DFT results

TaNbC2 (space group I41/amd)
functional: PET-OMat-S (machine-learned potential)
bulk modulus: 302 GPa

Ti5Sn (space group Cmmm)
functional: DFT (PBEsol)
electron-phonon coupling constant λ: 0.426
electrons' mean free path at 300 K: 2.290 nm

orthorhombic scandium molybdenum nitride Sc2MoN4 (space group Fddd)
functional: optB88-vdW
hole mass (harmonic mean over directions): 0.940 m_e

cubic calcium palladium fluoride CaPdF6 (space group Fm-3m)
functional: HSE06 hybrid DFT
calculated band gap: 4.42 eV

tetragonal cadmium gallate (space group P-42m)
functional: GFN1-xTB (tight binding)
volume: 14.9 Å³/atom

rhombohedral La2SH4 (space group R-3m)
functional: PET-OMat-S+D3(BJ) (machine-learned potential)
formation energy: -1.14 eV/atom

orthorhombic ordered V3Mo1.5W0.5 (space group Amm2)
functional: DFT (PBEsol)
density of states within about 0.4 eV of the Fermi level: 1.032 states/eV per atom
shear modulus (Hill average): 52.22 GPa
Young's modulus (Hill average): 145.8 GPa
highest zone-centre vibration of the computed cell: 297.4 cm⁻¹
energy of mixing from V3W2 and V3Mo2 in the I4/mmm structure: 1.097 meV/atom
Poisson's ratio (Hill average): 0.396

trigonal Ti4V2CN (space group P-3m1)
functional: HSE06 hybrid DFT
density of states within about 0.2 eV of the Fermi level: 0.725 states/eV per atom

tetragonal La-Ni-Ga compound LaNi2Ga2 (space group I4/mmm)
functional: r2SCAN meta-GGA
formation energy: -0.55 eV/atom

trigonal LiLuSeTe (space group P3m1)
functional: DFT (PBEsol)
hole mass (harmonic mean over directions): 0.307 m_e
shear modulus (Hill average): 11.27 GPa
Young's modulus (Hill average): 30.79 GPa
elastic constant C11: 75.72 GPa
elastic constant C12: 25.30 GPa

monoclinic Sn2Sb2Te3Se2 (space group Cm)
functional: DFT (PBEsol)
formation energy: -0.20 eV/atom

orthorhombic scandium molybdenum boride ScMo2B4 (space group Immm)
functional: r2SCAN meta-GGA
volume: 10.0 Å³/atom

hexagonal Mg-Ag-Ga compound Mg6AgGa2 (space group P-62m)
functional: PET-OMat-S (machine-learned potential)
lowest optical phonon at the zone centre (negative if imaginary): 62.93 cm⁻¹

trigonal ordered AlTlS0.5Se1.5 (space group P3m1), biaxially strained by -1% in the (0001) plane
functional: evGW0@r²SCAN
calculated band gap: 0.40 eV

trigonal ZrSeTe (space group P-3m1)
functional: rVV10
lattice constant a: 3.918 Å
lattice constant c: 13.01 Å
density: 5.717 g/cm³
mean distance to the nearest neighbour: 2.793 Å

MoPt2-type VPt2 (space group Immm)
functional: DFT (PBEsol)
density of states within about 0.2 eV of the Fermi level: 0.677 states/eV per atom
mean Fermi velocity: 4.701 10⁵ m/s

trigonal niobium tungsten ruthenium carbide NbW3Ru2C3 (space group P3m1)
functional: r2SCAN meta-GGA
density: 12.99 g/cm³
mean distance to the nearest neighbour: 2.096 Å
lattice constant a: 3.094 Å
lattice constant c: 13.60 Å
mean distance from the Ru site to its 3 nearest neighbours: 2.044 Å

SnSe2 (space group P21)
functional: HSE06 hybrid DFT
calculated smallest direct gap: 1.905 eV
experiment: SnSe2 (P-3m1): smallest direct gap 1.62 eV (optical measurement)

trigonal titanium molybdenum vanadium nitride Ti2MoVN4 (space group P3m1), in the unit cell of Cr2MoVN4
functional: MACE-MPA-0 (machine-learned potential)
lowest optical phonon at the zone centre (negative if imaginary): 147.3 cm⁻¹

HfTiSi2S8 (space group I-4m2), -2.25% uniaxial strain along [100], other dimensions held
functional: r2SCAN meta-GGA
remark: without LO-TO splitting
highest zone-center phonon frequency: 619 cm-1

orthorhombic barium magnesium aluminum silicide BaMgAl2Si (space group Imm2)
functional: HSEsol+SOC
calculated band gap: 0.00 eV

pyrite-type magnesium peroxide
functional: DFT (PBEsol)
volume: 9.5 Å³/atom

tetragonal Ta-Mo-Ir compound Ta2MoIr (space group P4/mmm)
functional: BEEF-vdW
formation energy: -0.38 eV/atom

tetragonal Pt-Cu-Zn compound Pt2CuZn (space group I4/mmm)
functional: PET-OMAD-S (machine-learned potential)
bulk modulus: 195 GPa

Zr2CSn MAX phase
functional: DFT (PBEsol)
formation energy: -0.90 eV/atom

cubic barium disilicide (space group P4_332)
functional: SOGGA
volume: 24.3 Å³/atom
experiment: BaSi2 (P-3m1): volume 25.20 Å³/atom (diffraction)

trigonal ordered Mg0.5Cd0.25Zn0.25Te (space group P3m1)
functional: B1WC
calculated smallest direct gap: 2.003 eV

tetragonal Au-Ag-Al compound Au2Ag2Al (space group I4/mmm)
functional: PET-MAD-S 1.6 (machine-learned potential)
volume: 16.9 Å³/atom

hexagonal Nb4B2SnTe (space group P-6m2), +2.4% axial strain in the [11-20] direction
functional: HSE06 hybrid DFT
calculated band gap: 0.00 eV

rhombohedral manganese hafnium fluoride MnHfF6 (space group R-3)
functional: DFT (PBEsol)
bulk modulus: 19 GPa

monoclinic Rh-Pt-Zn compound RhPt2Zn (space group C2/m)
functional: r²SCAN+rVV10+SOC
volume: 14.2 Å³/atom

Na2Ca2AsP (space group P-4m2)
functional: r2SCAN meta-GGA
mean electronic relative permittivity: 5.538
long-wavelength refractive index (mean over directions): 2.353
birefringence (extraordinary less ordinary index): 0.002